Task: estimate the PBEsol result for rock-salt ZnO (space group Fm-3m, #225) (uniaxial [111] strain of -1%) (remark: without LO-TO splitting).
Answer: highest Γ-point phonon frequency 241 cm-1
In experiments on unstrained ZnO (P63mc), the highest zone-centre phonon is 551.7 cm⁻¹ (single crystal, 10 K, inelastic neutron scattering).

Task: estimate the r2SCAN result for ScAg2Si2 (space group I4/mmm, #139) (remark: without LO-TO splitting).
Answer: highest Γ-point phonon frequency 532 cm-1

Task: estimate the PET-OMat-S (machine-learned potential) result for NbZr2C (space group Cmcm) (+2% biaxial strain in the (010) plane) (remark: without LO-TO splitting).
Answer: highest Γ-point phonon frequency 453 cm-1

Task: estimate the r2SCAN result for SiSnO4 (space group Cmmm) (remark: without LO-TO splitting).
Answer: highest Γ-point phonon frequency 858 cm-1

Q: What does r2SCAN give for SrRh2P2 (space group P3221, #154) (remark: without LO-TO splitting)?
A: The highest Γ-point phonon frequency is 447 cm-1.

Task: estimate the r2SCAN result for GaAl5N4P2 (space group P3m1, #156) (under 3 GPa pressure) (remark: without LO-TO splitting).
Answer: highest Γ-point phonon frequency 767 cm-1

Task: estimate the HISS result for NiSn2 (space group Fm-3m, #225) (remark: without LO-TO splitting).
Answer: highest Γ-point phonon frequency 173 cm-1

Q: What does r2SCAN give for ScHfTaO6 (space group P42nm) (+1.5% uniaxial strain along [100]) (remark: without LO-TO splitting)?
A: The highest Γ-point phonon frequency is 831 cm-1.

Task: estimate the PET-OMAD-S (machine-learned potential) result for AgSO4 (space group P-1, #2) ((010)-plane biaxial strain: -1.5%) (remark: without LO-TO splitting).
Answer: highest Γ-point phonon frequency 1067 cm-1
Experimentally, unstrained AgSO4 (beta, monoclinic CuSO4-related, P21/c) has a highest zone-centre phonon of 1184 cm⁻¹ (powder, Raman spectroscopy).

Task: estimate the PBEsol result for RhNiAg4 (space group Pmmm) (on the lattice of RhPdAg4) (remark: without LO-TO splitting).
Answer: highest Γ-point phonon frequency 187 cm-1

Task: estimate the BEEF-vdW result for CuAgHgSnS4 (space group I-4, #82) (remark: without LO-TO splitting).
Answer: highest Γ-point phonon frequency 307 cm-1

Task: estimate the PBEsol result for HgHfF6 (space group R-3, #148) (remark: without LO-TO splitting).
Answer: highest Γ-point phonon frequency 627 cm-1

Task: estimate the HSE06 result for TaPd (space group P4/nmm) (+3% biaxial strain in the (001) plane, other dimensions held) (remark: without LO-TO splitting).
Answer: highest Γ-point phonon frequency 184 cm-1

Q: What does rev-vdW-DF2 give for LiSnP (space group P3m1, #156) (remark: without LO-TO splitting)?
A: The highest Γ-point phonon frequency is 296 cm-1.

Task: estimate the r2SCAN result for CdZn4SeTe4 (space group Imm2, #44) (remark: without LO-TO splitting).
Answer: highest Γ-point phonon frequency 210 cm-1

Task: estimate the HSE03 result for fluorite-type CoSi2 (remark: without LO-TO splitting).
Answer: highest Γ-point phonon frequency 348 cm-1